Computed values

Within rev-vdW-DF2, Tl2PtBr4 (space group P4/mmm) is found to have a heat of formation of -0.57 eV/atom.
Na2LiNb3O9 (space group P3c1) was studied in DFT-r2SCAN, where its magnetization M equals 0.00 μB/atom.
kyawthuite (bismuth antimonate) was studied in DFT-HSE06, where its static dielectric constant equals 18.4. When it is measured, the static permittivity is 20.1 (powder, dielectric measurement at 1 MHz).
potassium azide (space group P4/mmm) was studied in DFT-r2SCAN, where its crystallographic density Dx equals 1.96 g/cc, its formation energy with respect to competing phases equals 25 meV/atom and its crystal binding energy relative to isolated atoms equals 3.97 eV/atom. In experiments on KN3 (I4/mcm), the density is 2.04 g/cm³ (293 K).
Within r²SCAN, averaged at 300 K, TlInBr2 (space group Pmma) is found to have a direction-averaged hole mass of 0.38 m_e.
Y3MgAg4 (space group Im-3m) was studied in DFT-r2SCAN, where its theoretical electronic band gap equals 0.00 eV.
Within DFT-HSE06, MgO (space group Pm-3m) is found to have a theoretical electronic band gap of 4.24 eV. Experimentally, MgO (rock salt, Fm-3m) has a band gap of 7.83 eV.
KNaNiO3 (space group Cmcm) was studied in r²SCAN+U, where its theoretical Eg (direct) equals 0.60 eV.
calcium chlorite (space group C2/m) was studied in r²SCAN+rVV10, where its theoretical electronic band gap equals 2.76 eV.
Within r²SCAN+rVV10, K3Pd2AuH7 (space group Pmmm) is found to have a heat of formation of -0.24 eV/atom.
CaIn2P2 (space group R-3m) was studied in DFT-r2SCAN, where its average volume per atom equals 24.8 A^3/atom. In experiments on CaIn2P2 (P63/mmc), the volume is 24.39 Å³/atom (90 K, diffraction).
Within DFT-r2SCAN, NaAgTa2O6 (space group R3) is found to have a crystallographic density Dx of 8.15 g/cc, a formation energy with respect to competing phases of 5 meV/atom and a crystal binding energy relative to isolated atoms of 6.25 eV/atom.
Ca2BiAlO6 (space group R-3) was studied in DFT-r2SCAN, where its me* equals 0.66 m_e.
Within DFT-r2SCAN, Nb3Re3Si2B (space group Fmmm) is found to have a heat of formation of -0.38 eV/atom.
bismuth sulfide bromide (space group Pnma) was studied in HSE06+D3, where its theoretical Eg (direct) equals 2.84 eV, its crystallographic density Dx equals 6.87 g/cc and its formation energy with respect to competing phases equals -42 meV/atom. In the lab, BiSBr (Pnma) shows a density of 6.83 g/cm³ (298 K, X-ray). In the lab, BiSBr (Pnma) shows a smallest direct gap of 2.25 eV (nanostructure, optical absorption).
Ba2Nb3SbO12 (space group P1) was studied in DFT-r2SCAN, where its crystallographic density Dx equals 5.76 g/cc and its crystal binding energy relative to isolated atoms equals 6.17 eV/atom.
Within r²SCAN+rVV10, gold monochloride (space group Cmme) is found to have a heat of formation of -0.29 eV/atom. In the lab, AuCl (orthorhombic) shows a formation enthalpy of -35 kJ/mol, or -0.181 eV/atom (298.15 K).
Ra3SnSe3S (space group R3m) was studied in r²SCAN+rVV10, where its crystallographic density Dx equals 6.09 g/cc and its crystal binding energy relative to isolated atoms equals 4.28 eV/atom.
NbCO4 (space group Cmmm) was studied in DFT-r2SCAN, where its high-frequency relative permittivity equals 3.87.
Within DFT-r2SCAN, LaCoN3 (space group C2/m) is found to have a magnetization M of 0.00 μB/atom.
Within r²SCAN+rVV10, KBa(BH4)2 (space group R-3m) is found to have a smallest principal value of ħω_p of 2.00 eV, a fraction of incident solar radiation absorbed by a flat surface of 61 %, a negative of the ratio of the real to the imaginary part of the permittivity at 633 nm of 0.32, a spectral reflectance at 633 nm of 41 %, a T_vis (daylight, 10 nm thick film) of 87 % and a reflectance difference between polarizations at 633 nm of 47 points.
Within DFT-r2SCAN, ZrNi2Si2 (space group I4/mmm) is found to have a room-temperature resistivity of 12.4 micro-ohm cm.
Within r²SCAN, for the best-conducting or the mean polarisation, NaIrB (space group P4/nmm) is found to have an interband onset energy (interband ε₂ = 1, best-conducting or average polarisation) of 0.43 eV.
cubic boron monoarsenide (temperature: 300) was studied in DFT-r2SCAN, where its c-axis κ_lat at 300 K from first-principles Boltzmann transport (r²SCAN) equals 1404.5 W/mK. In the lab, BAs (F-43m) shows a thermal conductivity of 1300 W/(m K) (cubic).
Within DFT-r2SCAN, niobium dioxide fluoride (space group Cmmm) is found to have an average volume per atom of 16.8 A^3/atom.
Li3Ge (space group Fm-3m) (wavelength: 555, thickness: 10) was studied in DFT-PBEsol, where its colour coordinate a* equals 66, its color coordinate b* equals -2, its metric chroma (C*) equals 66, its fraction of incident solar radiation absorbed by a flat surface equals 32 %, its T_vis (daylight, 10 nm thick film) equals 90 % and its photon-energy span of the hyperbolic band equals 0.00 eV.
Within DFT-r2SCAN, La2Lu3Pd2Ag2 (space group Cmmm) is found to have a heat of formation of -0.46 eV/atom.
Within PBEsol, at 300 K with vibrations, Y2CuAg2 (space group I4/mmm) is found to have a PBEsol volume at 300 K including vibrational effects of 20.68 A^3/atom.
mercurous sulphate (space group C2/c) was studied in r²SCAN+D4, where its heat of formation equals -1.05 eV/atom. In the lab, Hg2SO4 (monoclinic, P2/c) shows a formation enthalpy of -743.1 kJ/mol (298 K).
Within DFT-r2SCAN, Rb2TlGe3F9 (space group P3m1) is found to have a crystallographic density Dx of 4.32 g/cc and a crystal binding energy relative to isolated atoms of 3.96 eV/atom.
Within DFT-r2SCAN, Sr(ClO2)(IO3) (space group Cm) is found to have a heat of formation of -0.98 eV/atom.
TiIrAl (space group P-62m) was studied in DFT-r2SCAN, where its crystallographic density Dx equals 9.80 g/cc, its formation energy with respect to competing phases equals 17 meV/atom, its crystal binding energy relative to isolated atoms equals 6.08 eV/atom and its density of states at the Fermi level equals 0.18 per eV per atom.